Calculated properties

- cadmium tin phosphide chalcopyrite, point defect Se_Sn, 1 in every 8 substituted: HSE06 a 5.936 Å, unit cell dimension c 11.59 Å, average nearest-neighbor distance at the 4-coordinate dopant site 2.530 Å, relative variation of the volume per atom 0.101 %
- Ag₂BaSiS₂Te₂ (space group #5): r2SCAN a 9.763 Å, b-axis length 8.390 Å, unit cell dimension c 7.184 Å, ρ 5.244 g/cm³, mean nearest-neighbor separation 2.506 Å, conventional unit-cell parameter β 131.1 degrees
- IrCa₄O₆ (space group #167), point defect Cd_Ir, 1 in every 4 substituted: r2SCAN a 9.482 Å, unit cell dimension c 11.12 Å, average nearest-neighbor distance at the 6-coordinate dopant site 2.281 Å, relative variation of the volume per atom 3.323 %
- Sn₅Rh₃Y₂ (space group #36): r2SCAN a 4.411 Å, b-axis length 26.35 Å, unit cell dimension c 7.233 Å [expt.: a = 4.387, b = 26.212, c = 7.155 Å (diffraction, on the paper's own axes)]
- Cu₃Sr (space group #166): r2SCAN a 4.176 Å, unit cell dimension c 15.74 Å
- Mn₂Ti (space group #227), point defect Fe_Mn, 1 in every 16 substituted: r2SCAN (remark: doubtful) a 6.938 Å, average nearest-neighbor distance at the 6-coordinate dopant site 2.422 Å, relative variation of the volume per atom 5.940 %
- galena (lead sulfide), point defect Sc_Pb, 1 in every 27 substituted: r2SCAN a 5.952 Å, average nearest-neighbor distance at the 6-coordinate dopant site 2.674 Å, relative variation of the volume per atom -1.073 %
- Cu₃Pt₄ (space group #139): r2SCAN a 2.745 Å, unit cell dimension c 25.45 Å
- Mo₄SSe₂Te₅ (space group #156): r2SCAN+rVV10 a 3.431 Å, unit cell dimension c 27.39 Å
- In₂CuAuTe₄ (space group #82), point defect Cd_In (site 1 of 2), x_Cd = 10%: r2SCAN a 6.325 Å, unit cell dimension c 12.66 Å, average nearest-neighbor distance at the 4-coordinate dopant site 2.833 Å, relative variation of the volume per atom -0.395 %
- ordered ZrI₂.₅Cl₀.₅ (space group #38), point defect Te_I (site 2 of 3), x_Te = 5%: r2SCAN+D3(BJ) a 6.522 Å, b-axis length 12.77 Å, unit cell dimension c 7.184 Å, average nearest-neighbor distance at the 2-coordinate dopant site 2.783 Å, relative variation of the volume per atom -0.742 %
- AlInTiHf (space group #99): r2SCAN a 2.972 Å, unit cell dimension c 8.488 Å
- alpha-silver aluminate, point defect Cr_Ag, x_Cr = 14.3%: r2SCAN a 2.878 Å, unit cell dimension c 18.32 Å, average nearest-neighbor distance at the 2-coordinate dopant site 2.026 Å, relative variation of the volume per atom -0.461 %
- ZnHg₂Cd₃Te₆ (space group #1), point defect P_Te (site 6 of 6), 1 in every 18 substituted: r2SCAN a 4.539 Å, b-axis length 9.112 Å, unit cell dimension c 10.22 Å, average nearest-neighbor distance at the 4-coordinate dopant site 2.467 Å, relative variation of the volume per atom -2.058 %
- In3Al3NP5 (space group P3m1), Ga substituting for Al (site 1 of 3), 1 in 9: r2SCAN a 3.911 Å, unit cell dimension c 19.27 Å, average nearest-neighbor distance at the 4-coordinate dopant site 2.380 Å, relative variation of the volume per atom -0.044 %
- FeTaGe (space group #189): PBEsol a 6.181 Å, unit cell dimension c 3.729 Å, ρ 12.49 g/cm³, mean nearest-neighbor separation 2.465 Å, shortest interatomic contact 2.382 Å